Simulation summary

R8 Si (space group R-3, #148), neutral monovacancy (Va<sub>Si</sub>) (site 2 of 2), 32-atom supercell at -1% equibiaxial strain parallel to (0001), pure elements as reservoirs / DFT-PBE (remark: doubtful: it includes the strain energy of another functional's geometry) / defect formation enthalpy ΔH<sub>f</sub>: 2.13 eV
monoclinic Al<sub>6</sub>P<sub>4</sub>SbAs (space group Cm, #8) / DFT-PBEsol / Al<sub>3</sub>P<sub>2</sub>As–Al<sub>3</sub>P<sub>2</sub>Sb mixing energy (Imm2 endmembers as reference): 5.296 meV/atom
rhombohedral BiSbS<sub>3</sub> (space group R3m, #160), 2D sheet, number of layers: 3 / DFT (LDA) (remark: doubtful) / IP: 6.04 eV
rhombohedral SnBiSbTe<sub>4</sub> (space group R3m, #160), 2D sheet, number of layers: 2 / r2SCAN+rVV10 / theoretical energy gap: 0.58 eV
2H-BaMnO<sub>3</sub> (space group P6<sub>3</sub>/mmc, #194) / DFT-PBEsol (remark: not the ground state) / unit-cell edge length a: 5.657 angstrom / c-axis length: 4.853 angstrom / volumetric mass density: 5.933 g cm⁻³ / mean nearest-neighbour distance: 2.086 angstrom / average distance d<sub>avg</sub> from Ba to the 12 nearest atoms: 2.929 angstrom; vs experimental value: a = 5.7, c = 4.8 Å (BaNiO3 type, low-temperature form); BaMnO3 (β, hexagonal, P63/mmc): density = 6.07 g/cm³ (pycnometry)
BiSbSe3 (space group Cm) / PBE+D3(BJ) / mean interlayer spacing ⟨d⟩: 9.126 angstrom
TaWMoP3 (space group P3m1), neutral H interstitial, 24-atom cell, from the pure elements / optB88-vdW (remark: doubtful: it includes the strain energy of another functional's geometry) / defect formation enthalpy ΔH<sub>f</sub>: 0.28 eV
monoclinic Mg<sub>8</sub>ZnCdO<sub>10</sub> (space group C2/m, #12) / WC / theoretical energy gap: 2.57 eV
SnBi, (001) film, about 10 Å thick, with Ga for the outermost Sn / DFT (r2SCAN) / electronic density of states near the Fermi level (within about 0.2 eV): 0.446 states/eV per atom
monoclinic Ti<sub>3</sub>Cr<sub>3</sub>S(010) slab (space group Cm, #8), thickness t = 11.4 Å / DFT-PBE (remark: doubtful: it includes the strain energy of another functional's geometry) / surface formation energy: 1.38 J/m^2
anatase-type ZrO<sub>2</sub> / mBJ / theoretical largest spacing between adjacent energy levels near the Fermi level: 4.934 eV / theoretical highest occupied to lowest unoccupied eigenvalue gap: 4.934 eV; vs experimental value: ZrO2 (phase not stated): band gap = 5.8 eV (indirect)
zinc-blende BP (space group F-43m), (110) surface, 6.4 Å film / SCAN / conduction band minimum below the vacuum level: 5.14 eV
orthorhombic GeSi<sub>3</sub>O<sub>8</sub> (space group Cmmm, #65), aluminum-on-silicon substitution (Al<sub>Si</sub>) (site 2 of 2), substitution level 1/6 / revPBE+D3(BJ) (remark: doubtful: it includes the strain energy of another functional's geometry) / substitution energy E<sub>sub</sub>: 0.82 eV
trigonal GeSi<sub>2</sub> (space group P3m1, #156) / DFT-PBEsol / unit-cell edge length a: 3.903 angstrom / c-axis length: 9.547 angstrom / volumetric mass density: 3.397 g cm⁻³ / mean nearest-neighbour distance: 2.378 angstrom / smallest separation between two non-hydrogen atoms: 2.352 angstrom
RhCo (space group P-6m2) / DFT (LDA) / electronic density of states near the Fermi level (within about 0.2 eV): 1.404 states/eV per atom / average Fermi velocity: 3.072 10⁵ m/s / spin polarization near the Fermi level: -1.12 % / maximum spin magnetic moment on a single atom: 1.795 μB
rock-salt ScN (space group Fm-3m, #225) / DFT-PBEsol / mean atomic volume: 11.2 Å^3/atom; vs experimental value: volume = 10.94 Å³/atom (diffraction)
tetragonal CuSnO<sub>2</sub> (space group P4mm, #99) / PBE+D3(BJ) / unit-cell edge length a: 3.836 angstrom / volumetric mass density: 5.722 g cm⁻³ / mean nearest-neighbour distance: 2.028 angstrom
NbP (space group I41md), (110) surface, 10.5 Å film / DFT (LDA) (remark: doubtful: the k-mesh, or the interpolation on it, may be too coarse) / work function: 4.13 eV
trigonal W<sub>2</sub>S<sub>3</sub>Se (space group P3m1, #156), neutral sulfur-on-tungsten antisite (S<sub>W</sub>) (next to 6 S), pure-element reservoirs, 24-atom supercell / PBE+D3(BJ) / defect formation enthalpy ΔH<sub>f</sub>: 6.16 eV
cubic MgTe (space group Fm-3m, #225) / DFT (r2SCAN) / unit-cell edge length a: 5.949 angstrom / volumetric mass density: 4.792 g cm⁻³ / mean nearest-neighbour distance: 2.975 angstrom / shortest nearest-neighbor distance: 2.975 angstrom; vs experimental value: MgTe (wurtzite, P63mc): density = 3.85 g/cm³
orthorhombic BaI<sub>2</sub> / SevenNet-0 (machine-learned potential) / mean atomic volume: 44.4 Å^3/atom; vs experimental value: volume = 42.18 Å³/atom (diffraction)
WZrSi2 (space group Pmc21), (010) surface, 15.0 Å film / DFT-PBE / surface formation energy: 1.94 J/m^2
Ga7PAs5Sb (space group Cm), neutral P-on-As antisite (site 3 of 5), 42-atom cell, from the pure elements / DFT (r2SCAN) / defect formation enthalpy ΔH<sub>f</sub>: -0.05 eV
Cd2Zn2Se3Te (space group Cm), (010) surface, 8.4 Å film / DFT-PBEsol / IP: 5.55 eV
rhombohedral GaS (space group R-3m, #166), neutral vacant sulfur site (Va<sub>S</sub>), 28-atom cell, S-rich growth conditions / DFT (LDA) (remark: doubtful: it includes the strain energy of another functional's geometry) / defect formation enthalpy ΔH<sub>f</sub>: 3.40 eV
B33 ZrNi(001) slab (space group Cmcm, #63), thickness t = 8.1 Å / EAM (force field) / surface formation energy: 2.03 J/m^2
tetragonal ZrTiCoSi<sub>2</sub>(100) slab (space group I-4m2, #119), thickness t = 3.8 Å / DFT-PBEsol / electronic density of states near the Fermi level (within about 0.2 eV): 0.942 states/eV per atom / maximum spin magnetic moment on a single atom: 0.000 μB
B2 NiAl (space group Pm-3m), (110) surface, 10.2 Å film / SevenNet-l3i5 (machine-learned potential) / surface formation energy: 1.50 J/m^2
rhombohedral CuFe(11-20) slab (space group R-3m, #166), thickness t = 8.7 Å / DFT-PBEsol / surface formation energy: 2.27 J/m^2
tetragonal Zr<sub>3</sub>GeO<sub>8</sub> (space group I-42m, #121), vanadium-on-zirconium substitution (8-fold site), substitution level 1/6 / DFT-PBEsol / net spin magnetisation per cell: 1 μB / maximum spin magnetic moment on a single atom: 1.007 μB
WN (space group P63/mmc), neutral N interstitial, 32-atom cell, N-rich / PET-OMAD-S (machine-learned potential) / defect formation enthalpy ΔH<sub>f</sub>: 4.64 eV
Ta4MoWC2N4 (space group Cm) / LAK (remark: doubtful: it includes the strain energy of another functional's geometry) / Ta<sub>2</sub>WCN<sub>2</sub>–Ta<sub>2</sub>MoCN<sub>2</sub> mixing energy (Pm endmembers as reference): -0.772 meV/atom